{"formula": "Ti₅Mg₂", "sg": "C2/m", "xc": "GGA-PBEsol", "average DOS within approximately ±0.2 eV of the Fermi level [states/eV per atom]": 1.288}
{"formula": "BaZnPb₆", "sg": "P4/mmm", "case": "in the unit cell of BaZnIn₆", "xc": "HSE", "remark": "doubtful", "average DOS within approximately ±0.2 eV of the Fermi level [states/eV per atom]": 0.359}
{"formula": "MgMnRu₄Ga₂", "sg": "P4/mmm", "case": "pressure: 2.5 GPa", "xc": "GGA-PBEsol", "average DOS within approximately ±0.2 eV of the Fermi level [states/eV per atom]": 0.820, "spin polarisation near the Fermi level [%]": 7.86, "maximum site-projected spin moment [Bohr magnetons]": 2.454, "magnetocrystalline anisotropy energy (MAE, easy axis positive) [meV/atom]": 0.014, "MAE density (easy axis if positive) [MJ/m³]": 0.175, "local orbital moment on the most magnetic species [Bohr magnetons]": 0.029}
{"formula": "TiFe₃Al₂", "sg": "P4/mmm", "xc": "r²SCAN", "average DOS within approximately ±0.2 eV of the Fermi level [states/eV per atom]": 0.508, "spin polarisation near the Fermi level [%]": -59.59, "maximum site-projected spin moment [Bohr magnetons]": 2.221}
{"formula": "TiSe (titanium monoselenide)", "sg": "Pnma", "case": "biaxially strained by -3.6% in the (001) plane", "xc": "GGA-PBEsol", "average DOS within approximately ±0.2 eV of the Fermi level [states/eV per atom]": 0.514, "energy difference ΔE with respect to the unstrained lattice [meV/atom]": 25.95, "mean biaxial stress (tension positive) [GPa]": -6.756}
{"formula": "BaAu₂Al₂", "sg": "I4/mmm", "case": "pressure: 0.5 GPa", "xc": "DFT-LDA", "average DOS within approximately ±0.2 eV of the Fermi level [states/eV per atom]": 0.623}
{"formula": "CeIrSn₃", "sg": "I4mm", "case": "in the unit cell of CeIrGe₃", "xc": "GGA-PBEsol", "average DOS within approximately ±0.2 eV of the Fermi level [states/eV per atom]": 1.590, "spin polarisation near the Fermi level [%]": 58.95, "maximum site-projected spin moment [Bohr magnetons]": 0.478}
{"formula": "VRu3", "sg": "Pm-3m", "xc": "DFT-LDA", "average DOS within approximately ±0.2 eV of the Fermi level [states/eV per atom]": 1.190, "mean magnitude of the group velocity on the Fermi surface [10⁵ m/s]": 4.378}
{"formula": "BaFe3O4", "sg": "Cmmm", "xc": "GGA-PBEsol", "average DOS within approximately ±0.2 eV of the Fermi level [states/eV per atom]": 0.537, "spin polarisation near the Fermi level [%]": -80.64, "maximum site-projected spin moment [Bohr magnetons]": 2.987}
{"formula": "RuCo₄", "sg": "I4/m", "xc": "BEEF-vdW", "average DOS within approximately ±0.2 eV of the Fermi level [states/eV per atom]": 1.529, "spin polarisation near the Fermi level [%]": -13.58, "maximum site-projected spin moment [Bohr magnetons]": 1.105}
{"formula": "Sr₂CoWO₆ (strontium cobalt tungstate)", "sg": "Fm-3m", "xc": "MS2", "remark": "doubtful: the run may have ended in a false, metastable or unconverged electronic or spin state", "average DOS within approximately ±0.2 eV of the Fermi level [states/eV per atom]": 0.204, "spin polarisation near the Fermi level [%]": 100, "maximum site-projected spin moment [Bohr magnetons]": 1.029, "experiment": "Sr2CoWO6 (P21/c): ordered moment 2.35 μB (powder, for Co, 4 K, neutron diffraction)"}
{"formula": "Ba₂RuPbS₆", "sg": "P4/mmm", "case": "pressure: 4 GPa", "xc": "GGA-PBEsol", "average DOS within approximately ±0.2 eV of the Fermi level [states/eV per atom]": 0.545, "maximum site-projected spin moment [Bohr magnetons]": 1.680}
{"formula": "MoRu₄Cu", "sg": "I422", "case": "in the unit cell of MoCo₄Cu", "xc": "GGA-PBEsol", "average DOS within approximately ±0.2 eV of the Fermi level [states/eV per atom]": 0.875}
{"formula": "RuCo2NiGe2", "sg": "P3m1", "case": "on the lattice of RuCo2NiSi2", "xc": "DFT-LDA", "average DOS within approximately ±0.2 eV of the Fermi level [states/eV per atom]": 0.860, "spin polarisation near the Fermi level [%]": -10.42, "maximum site-projected spin moment [Bohr magnetons]": 0.223}
{"formula": "LaTiNi₂Ge₂", "sg": "P-3m1", "xc": "GGA-PBEsol", "average DOS within approximately ±0.2 eV of the Fermi level [states/eV per atom]": 0.645}
{"formula": "MoRuCo", "sg": "Amm2", "case": "biaxially strained by +0.5% in the (001) plane", "xc": "DFT-LDA", "average DOS within approximately ±0.2 eV of the Fermi level [states/eV per atom]": 1.030}
{"formula": "ordered NiSi₀.₅Ge₀.₅", "sg": "Fm-3m", "xc": "SCAN", "average DOS within approximately ±0.2 eV of the Fermi level [states/eV per atom]": 0.349, "mean magnitude of the group velocity on the Fermi surface [10⁵ m/s]": 6.719}
{"formula": "Rh₇Co", "sg": "Fm-3m", "xc": "mBEEF", "remark": "not the ground state", "average DOS within approximately ±0.2 eV of the Fermi level [states/eV per atom]": 1.102, "spin polarisation near the Fermi level [%]": -14.97, "maximum site-projected spin moment [Bohr magnetons]": 2.330}
{"formula": "NbAuMg", "sg": "P6₃/mmc", "xc": "SCAN", "average DOS within approximately ±0.2 eV of the Fermi level [states/eV per atom]": 0.769}
{"formula": "TiFe₄In", "sg": "F-43m", "case": "biaxially strained by +0.8% in the (111) plane", "xc": "r²SCAN", "remark": "doubtful", "average DOS within approximately ±0.2 eV of the Fermi level [states/eV per atom]": 0.856, "spin polarisation near the Fermi level [%]": -37.92, "maximum site-projected spin moment [Bohr magnetons]": 2.529, "local orbital moment on the most magnetic species [Bohr magnetons]": 0.043, "energy difference ΔE with respect to the unstrained lattice [meV/atom]": 1.715, "mean biaxial stress (tension positive) [GPa]": 2.142}
{"formula": "Au₂CoSn", "sg": "Fm-3m", "xc": "optB88-vdW+SOC", "remark": "not the ground state", "average DOS within approximately ±0.2 eV of the Fermi level [states/eV per atom]": 1.000, "maximum site-projected spin moment [Bohr magnetons]": 1.379, "largest orbital moment magnitude on any atom [Bohr magnetons]": 0.164}
{"formula": "ZrRh₆Al", "sg": "P4/mmm", "case": "+2% (001) biaxial strain, out-of-plane dimension fixed", "xc": "mBEEF", "average DOS within approximately ±0.2 eV of the Fermi level [states/eV per atom]": 0.729}
{"formula": "PtFe₄Ni₃", "sg": "C2", "xc": "GGA-PBEsol", "average DOS within approximately ±0.2 eV of the Fermi level [states/eV per atom]": 0.937, "spin polarisation near the Fermi level [%]": -53.04, "maximum site-projected spin moment [Bohr magnetons]": 2.671}
{"formula": "Ti₃Cr₅", "sg": "Im-3m", "xc": "MN15-L", "remark": "doubtful", "average DOS within approximately ±0.2 eV of the Fermi level [states/eV per atom]": 0.816, "spin polarisation near the Fermi level [%]": -82.10, "maximum site-projected spin moment [Bohr magnetons]": 3.163}